Simulation summary

Calculations on half-Heusler LuNiBi (F-43m) (-1.5% biaxial strain in the (001) plane) with PBEsol yield a lowest zone-center optical phonon frequency (negative if imaginary) of 129.0 cm-1.

Calculations on In4P2NSb (R3m) with LDA yield a formation energy from the elements of 0.00 eV per atom.

With PET-OMat-S (machine-learned potential), we obtain for dicobalt boride (I4/mcm) (+1.5% biaxial strain in the (001) plane) an energy relative to the unstrained structure of 5.125 meV atom⁻¹ and an avg. in-plane stress (+ = tension) of 6.199 GPa.

With PBE, we obtain for ordered Sc₀.₆In₀.₄N (R-3m) a calculated band gap of 0.69 eV.

Calculations on MnFe₃Ni₁₂ (P4/mmm) (+1.6% biaxial strain in the (001) plane) with r2SCAN yield a net magnetic moment μ of 1.34 μB/atom.

Calculations on ZrMoSiGe (P4/mmm) with PBEsol yield a formation energy from the elements of -0.38 eV per atom.

Calculations on PdSe (P42/m) with PBEsol yield an incompressibility of 111 GPa.

Calculations on In4BP3Sb2 (R3m) with r2SCAN (remark: doubtful: it includes the strain energy of another functional's geometry) yield a formation energy from the elements of 0.10 eV per atom.

Calculations on BiGaAsSb (R3m) with PBE yield a formation energy from the elements of 0.08 eV per atom.

Calculations on ordered Ge₀.₂₅Si₀.₇₅ (Pmn2₁) (+3% biaxial strain in the (010) plane, other dimensions held) with SevenNet-l3i5 (machine-learned potential) yield a lowest zone-center optical phonon frequency (negative if imaginary) of 110.7 cm-1.

Calculations on a 2D slab of tungsten(IV) sulfide (+1.5% biaxial strain in its plane) with PET-MAD-S 1.6 (machine-learned potential) yield an energy relative to the unstrained structure of 8.352 meV atom⁻¹ and an average in-plane stress σ2D (+ tensile, − compressive) of 2.964 N/m.

Calculations on GaAl2N3 (P3m1) (-2% biaxial strain in the (0001) plane) with LDA yield a calculated band gap of 2.83 eV. Experiment gives GaAl2N3 (alloy, P63mc) a band gap of 4.87 eV (film, optical transmittance and reflectance).

With PBE, we obtain for Mn₂Ni₅P₇ (Cmc2₁) a maximum spin magnetic moment on a single atom of 0.350 μ_B.

Calculations on ThBi₂ (P4/nmm) (at 4 GPa) with r2SCAN (remark: without LO-TO splitting) yield a highest optical phonon frequency at Γ of 124 cm-1.

Calculations on Pt₂NiPdGe₂Si₂ (Pm) with PBEsol yield a shortest Ge–X distance (X in the first shell) of 2.437 angstrom and a longest Ge bond length in the first coordination shell of 2.598 angstrom.

With r2SCAN, we obtain for manganese distannide (I4/mcm) an electronic DOS in a window of about ±0.2 eV centered on the Fermi energy of 0.633 states/eV per atom, a spin polarization around the Fermi energy of -36.97 % and a maximum spin magnetic moment on a single atom of 3.652 μ_B. Experiment gives MnSn2 (I4/mcm) an ordered moment of 2.3 μB (tetragonal, for Mn, neutron diffraction).